Calculated properties

Eu2Sn2O7 pyrochlore | HSE | theoretical Eg: 3.0 eV
Li2NbI6 (R-3) | HSE | theoretical Eg: 1.0 eV
BaAg2NiF6 (P21/c) | HSE | theoretical Eg: 4.0 eV
AgCSO3F3 (R-3) | HSE | theoretical Eg: 4.7 eV
CsNaLiAs (P21/m) | HSE | theoretical Eg: 1.1 eV
Y8PtSe4S3 (R-3m) | HSE | theoretical Eg: 0.0 eV
Sr2ScUS6 (P21/c) | HSE | theoretical Eg: 2.5 eV
CaCdSn (P-62m) | HSE | theoretical Eg: 0.0 eV
chalcopyrite MgSiAs2 | GW (G0W0@r2SCAN) | theoretical Eg: 2.2 eV [measured: optical gap 1.83 eV (at an unstated temperature)]
CsRb2K2ReO6 (C2/m) | r²SCAN | theoretical Eg: 2.7 eV
BaAg2SiSe2S2 (C2) | HSE | theoretical Eg: 1.6 eV
ScZr4TiSi4 (P4/m) | r²SCAN | theoretical Eg: 0.0 eV
Y6GeTe3Se2 (C2/m) | r2SCAN+rVV10 | theoretical Eg: 0.0 eV
RbEu2Br5 (I4/mcm) | HSE | theoretical Eg: 3.3 eV
NaLi2Ni(CO3)(PO4) (P21) | r2SCAN+U | theoretical Eg: 4.3 eV
La2PtGe (P21/m) | r²SCAN | theoretical Eg: 0.0 eV